Simulation summary

Calculations on BaLaNO (space group No. 29) with r2SCAN+rVV10 (remark: doubtful: it relaxed to a cell whose proportions differ from the given one's by over 8%) yield an average volume per atom of 23.1 A^3/atom.
Calculations on Sc5Co2Te (space group No. 69) with DFT (r2SCAN) yield a cell length a of 9.669 angstrom, a lattice parameter b of 9.669 angstrom and a lattice constant c of 13.61 angstrom.
Calculations on a (001) slab of Pt6Ni5P (space group No. 71) (11.5 Å film) with hybrid DFT (HSE06) (remark: doubtful: the run may have ended in a false, metastable or unconverged electronic or spin state) yield a total magnetic moment per atom of 0.60 μ_B/atom.
Calculations on a (110) slab of TiNi4 (space group No. 87) (11.9 Å film) with DFT (LDA) yield a WF of 4.80 eV.
With HISS, we obtain for Hf2TiMoN2 (space group No. 38) a density of electronic states g(E) within roughly 0.2 eV on either side of the Fermi level of 0.306 states/eV per atom.
With rSCAN, we obtain for a neutral S monovacancy (site 1 of 3) in TiPt2S3Se3 (space group No. 8) (27-atom cell) a computed width of the largest electronic gap close to EF of 0.269 eV and a computed HOMO-LUMO energy gap ΔEHL of 0.000 eV.
With DFT (r2SCAN), we obtain for a (100) slab of HfNiSi3 (space group No. 65) (7.7 Å film) an average nearest-neighbor distance of 2.326 angstrom, a film thickness t from the outermost nuclear positions of 6.103 angstrom and a smallest interatomic separation of 2.158 angstrom.
With PBEsol+DMFT, we obtain for V2Co (space group No. 140) a maximum dynamically screened moment of a d shell in the paramagnetic state of 0.234 μB, a highest instantaneous on-site magnetic moment of the d electrons of 1.917 μB and a quasiparticle mass enhancement factor m*/mb of 1.320.
With HSEsol, we obtain for TaPt2 (space group No. 139) a computed band gap of 0.00 eV.
Calculations on a (100) slab of RhPt5 (space group No. 65) (7.8 Å film) with hybrid DFT (HSE06) yield a WF of 5.60 eV.
With DFT (r2SCAN), we obtain for Rh incorporated on the Zn sublattice in Ag2ZnSiO4 (space group No. 7) (1 in 4) a net spin magnetic moment per cell of 3 μB.
With optB88-vdW, we obtain for Sr3Ca5 (space group No. 65) a density of electronic states g(E) within roughly 0.4 eV on either side of the Fermi level of 1.328 states/eV per atom.
Experiment gives undoped SnS2 (4-layer polytype, P63mc) a band gap of 2.22 eV (optical absorption). With rVV10, we obtain for Hf substituting for Sn in 4H-SnS2 (space group P63mc) (1 in 8) a computed width of the largest electronic gap close to EF of 0.393 eV and a computed HOMO-LUMO energy gap ΔEHL of 0.393 eV.
Calculations on CuZnAs (space group F-43m) with DFT (r2SCAN) yield a density of electronic states g(E) within roughly 0.2 eV on either side of the Fermi level of 0.225 states/eV per atom and a Fermi velocity averaged over the Fermi surface of 8.057 10⁵ m/s.
With DFT (r2SCAN), we obtain for a (11-20) slab of SrLaPd2As2 (space group No. 164) (6.5 Å film) a surface energy per unit area of 1.20 J/m2.
With DFT (r2SCAN), we obtain for Ag incorporated on the Rh sublattice (site 1 of 2) in NbRh (space group No. 51) (1 in 12) a cell length a of 13.73 angstrom, a lattice parameter b of 2.837 angstrom, a lattice constant c of 4.851 angstrom, an average of the 12 shortest interatomic distances from the doping site of 2.833 angstrom and a relative variation of the volume per atom of 0.672 %.
With DFT (r2SCAN), we obtain for a (10-10) slab of Ca6Pd2Ge (space group No. 189) (13.4 Å film) an average nearest-neighbor distance of 2.935 angstrom, a film thickness t from the outermost nuclear positions of 12.36 angstrom and a smallest interatomic separation of 2.704 angstrom.
With hybrid DFT (HSE06), we obtain for a neutral C interstitial in ScTaFe4 (space group F-43m) (24-atom cell) a density of electronic states g(E) within roughly 0.4 eV on either side of the Fermi level of 0.381 states/eV per atom, a spin polarization near the Fermi level of 13.78 %, a net spin magnetic moment per cell of 32.29 μB and a largest atomic spin magnetic moment of 2.951 μB.
Calculations on a (100) thin film of CaAl2Te4 (about 12 Å thick (on the ordered crystal's own axes), with S for the outermost Te) with DFT (LDA) yield an IP of 5.88 eV.
Calculations on Sr4Rh2Au2CN (space group No. 139) with DFT-PBEsol yield a bulk modulus of 73 GPa.
Calculations on a (010) slab of orthorhombic NiGe (space group No. 62) (3.4 Å film) with MACE-MPA-0 (machine-learned potential) yield a surface energy per unit area of 1.10 J/m2.
Calculations on a (100) slab of tetragonal AgTaO3 (8.3 Å film) with GW (G0W0 from r2SCAN) yield a computed band gap of 3.74 eV.
With HSEsol, we obtain for Ir27AuRh4 (space group No. 65) a density of electronic states g(E) within roughly 0.4 eV on either side of the Fermi level of 0.704 states/eV per atom.
With TM, we obtain for a neutral Sn-on-Ca antisite (site 1 of 3) in Ca5Au2Sn (space group Fmmm) (32-atom cell) a density of electronic states g(E) within roughly 0.4 eV on either side of the Fermi level of 0.635 states/eV per atom.
Calculations on Li2IrCl6 (space group No. 148) with DFT (LDA) yield a density of electronic states g(E) within roughly 0.4 eV on either side of the Fermi level of 0.650 states/eV per atom, a spin polarization near the Fermi level of -15.90 % and a largest atomic spin magnetic moment of 0.334 μB.
Calculations on Al incorporated on the Sn sublattice (next to 3 S and 3 Te) in Pb4Sn3S2Te5 (space group No. 1) (1 in 6) with DFT-PBEsol yield a ΔE_sub of 0.01 eV.
Calculations on MnRhP (space group Pnma) with PET-OMat-S (machine-learned potential) (remark: without LO-TO splitting) yield a highest-frequency Γ mode without LO–TO splitting of 430 1/cm.
Calculations on Al (space group No. 139) with r2SCAN+SOC yield a density of electronic states g(E) within roughly 0.4 eV on either side of the Fermi level of 0.353 states/eV per atom.
With DFT-PBEsol, we obtain for a neutral C monovacancy in Sc3PtC (space group No. 74) (30-atom cell) a density of electronic states g(E) within roughly 0.4 eV on either side of the Fermi level of 0.902 states/eV per atom.
With DFT-PBEsol, we obtain for neutral Mg on the Hf site in MgHf2Pd9 (space group No. 123) (24-atom cell, from the pure elements) a formation energy of 1.96 eV.
With hybrid DFT (HSE06), we obtain for a neutral Se monovacancy (site 2 of 9) in Pt5Se9Te (space group No. 1) (30-atom cell, from the pure elements) (remark: doubtful: it includes the strain energy of another functional's geometry) a formation energy of 1.91 eV.
Calculations on a sheet of Bi2Sb2Se3Te3 (space group P2/m) (1 layer) with PET-MAD-S 1.6 (machine-learned potential) (remark: doubtful: it includes the strain energy of another functional's geometry) yield a ΔHf of -0.24 eV per atom.